{"formula": "Na4Hf3F15", "sg": "R-3", "xc": "r²SCAN", "calculated energy gap [eV]": 0.00}
{"formula": "Y4PtGa12", "sg": "Im-3m", "xc": "r²SCAN", "ρ [g cm⁻³]": 7.31, "formation energy ΔE_cp relative to the most competing phases [meV/atom]": 0, "cohesive energy E_c [eV/atom]": 3.98, "electronic DOS g(E_F) [per eV per atom]": 0.19}
{"formula": "AlBN2", "sg": "R-3m, no. 166", "xc": "r²SCAN", "DOS effective mass of electrons m_de [m0]": 1.937, "minimum directional electron effective mass [m0]": 0.575, "heaviest principal electron mass [m0]": 0.819, "smallest vertical energy difference between the electron band and the next band near the CB edge [eV]": 4.09, "valence-band DOS effective mass [m0]": 3.246, "smallest principal effective mass of holes [m0]": 1.097}
{"formula": "Mg2CdAs2", "sg": "P-3m1, no. 164", "xc": "HSE", "calculated energy gap [eV]": 0.78}
{"formula": "HfZrI4", "sg": "P2_1/m, no. 11", "xc": "r2SCAN+rVV10", "ρ [g cm⁻³]": 6.77, "cohesive energy E_c [eV/atom]": 4.03}
{"formula": "Na2ZnGeO4", "sg": "Pc, no. 7", "xc": "r²SCAN", "high-frequency dielectric constant ε_∞": 2.88, "min ω_opt(Γ) [cm-1]": 99, "ω_max(Γ) with LO–TO splitting [cm-1]": 796, "mean polar phonon frequency [cm-1]": 295}
{"formula": "BaSr2SiO5", "sg": "I4/mcm", "xc": "r²SCAN", "total magnetic moment per atom [μB/atom]": 0.00}
{"formula": "Li3TiS3Br", "sg": "R3m, no. 160", "xc": "r²SCAN", "ρ [g cm⁻³]": 2.95, "formation energy ΔE_cp relative to the most competing phases [meV/atom]": 124, "cohesive energy E_c [eV/atom]": 3.93}
{"formula": "KZn4Sb3O12", "sg": "R3", "xc": "r²SCAN", "average volume per atom [Å³/atom]": 12.5, "measured": "volume 12.44 Å³/atom (293 K, diffraction)"}
{"formula": "HgZrO3", "sg": "R-3c", "xc": "r²SCAN", "ρ [g cm⁻³]": 8.50, "cohesive energy E_c [eV/atom]": 5.25}
{"formula": "Mg4Cd2In2Te", "sg": "I4/mmm, no. 139", "case": "wavelength: 800, thickness: 10", "xc": "PBE, for the best-conducting or the mean polarisation", "lowest plasmon energy for the electric field along the most conductive direction or averaged over directions [eV]": 11.26}
{"formula": "NaLi5As2", "sg": "R-3m, no. 166", "xc": "r²SCAN", "total magnetic moment per atom [μB/atom]": 0.00}
{"formula": "Cs4BaI6", "sg": "P4/mmm, no. 123", "xc": "r2SCAN, of the electrons alone", "refractive index anisotropy (Δn)": 0.002, "optical refractive index": 1.831}
{"formula": "Zr3Pb", "sg": "Cmcm, no. 63", "xc": "r²SCAN", "ρ [g cm⁻³]": 8.70, "formation energy ΔE_cp relative to the most competing phases [meV/atom]": 18, "cohesive energy E_c [eV/atom]": 5.20, "electronic DOS g(E_F) [per eV per atom]": 0.66}
{"formula": "Tl3NbSe4", "sg": "I-43m, no. 217", "xc": "r2SCAN+rVV10", "E_f [eV/atom]": -0.68}
{"formula": "MgSnS2", "sg": "I4_1/amd, no. 141", "xc": "r2SCAN+rVV10", "total magnetic moment per atom [μB/atom]": 0.00}